Simulation summary

With r²SCAN+U+rVV10, we obtain for the (100) face of monoclinic Ti2Mn2F15 (space group P21) a surface energy of 0.20 J/m².

Calculations on GeSi2O6 (space group C2/c) with DFT-HSE06 yield a theoretical band gap of 6.85 eV.

Calculations on the (310) face of tetragonal In2Se2S (space group I41md) with r²SCAN+rVV10 (remark: perhaps lowered by a distortion) yield a surface energy of 0.50 J/m².

Calculations on rhombohedral La6C2As5H6 (space group R-3m) with r²SCAN+D4 yield a volume of 20.4 Å³ per atom.

Calculations on triclinic W8O25 (space group P1) with DFT-r2SCAN yield a density of 7.22 g/cm³, an energy above competing phases of 52 meV/atom and a cohesive energy of 6.28 eV/atom.

Calculations on tetragonal Ag9Ru10Zr5Sc10Si (space group I4) with DFT-PBEsol yield a volume of 17.0 Å³ per atom.

With r²SCAN+rVV10, we obtain for MgAl2MoTe2S4 (space group R3m) a net moment of 0.00 μB per atom.

Calculations on Be4B6O13 (space group P3) with DFT-HSE06 yield an energy of formation of -2.54 eV per atom.

Calculations on monoclinic PtNi2 (space group P2/m) with DFT-r2SCAN yield a bulk modulus of 213 GPa.

With DFT-r2SCAN, we obtain for rhombohedral KGdC2O6 (space group R-3) a shear modulus of 18 GPa and a Young's modulus of 47 GPa.

With DFT-HSE06, we obtain for monoclinic Hf2Ag5F13 (space group C2/m) a theoretical band gap of 3.80 eV.

Calculations on Mg2Sc2Zr6C3N7 (space group Cmmm) with DFT-r2SCAN yield a bulk modulus of 225 GPa.

Calculations on tetragonal TaSiAs (space group P4/nmm) with r²SCAN, harmonic yield a lowest optical phonon at Γ (negative if imaginary) by r2SCAN of 94 cm⁻¹, a highest phonon at Γ without the LO shift by r2SCAN of 420 cm⁻¹, a lowest phonon among the waves that double the cell (negative if imaginary) by r2SCAN of 59 cm⁻¹, a most imaginary phonon (negative, or 0 if there is none) by r2SCAN of 0 cm⁻¹, a top of the phonon spectrum by r2SCAN of 471 cm⁻¹ and a mean phonon frequency by r2SCAN of 230 cm⁻¹. Experiment gives TaSiAs (P4/nmm) a highest zone-centre phonon of 420 cm⁻¹ (nanostructure, Raman).

Calculations on FeNiGa (space group F-43m) with DFT-r2SCAN yield a volume of 14.0 Å³ per atom.

Calculations on a neutral vacant O site in cubic Ir3Th3O11 (space group Pn-3) with DFT-r2SCAN yield a change of the net moment by a vacancy of -0.04 μB.

Calculations on PtS-type PtO with DFT-r2SCAN yield a net moment of 0.00 μB per atom.

With DFT-r2SCAN, we obtain for orthorhombic ZnCo4La (space group Cmmm) a volume of 15.3 Å³ per atom.

Calculations on orthorhombic CS2 (space group Cmce) with DFT-HSE06 yield a theoretical band gap of 3.87 eV.

With r²SCAN+U, we obtain for Li4HfTiO6 (space group C2) a volume of 9.5 Å³ per atom.

Calculations on Ga replacing Sn in orthorhombic SnCaO3 with the study of a defect (r²SCAN, against HSE06's band edges, with one trapped carrier's self-interaction removed) yield a defect's formation energy in mid-gap, under the growth that favours it of 1.01 eV.

Calculations on hexagonal W2Ti3Si3 (space group P63/mcm) with DFT-r2SCAN yield a volume of 15.1 Å³ per atom.

Calculations on orthorhombic Mg2GeTe4 (space group Pnma) with r²SCAN+rVV10 yield a density of 4.95 g/cm³, an energy above competing phases of 26 meV/atom and a cohesive energy of 3.12 eV/atom.

With r²SCAN+rVV10, we obtain for Ge3N4 (space group P31c) a volume of 12.3 Å³ per atom.

With DFT-HSE06, we obtain for Ba2Cu2HfTe5 (space group C2/m) a theoretical band gap of 0.30 eV.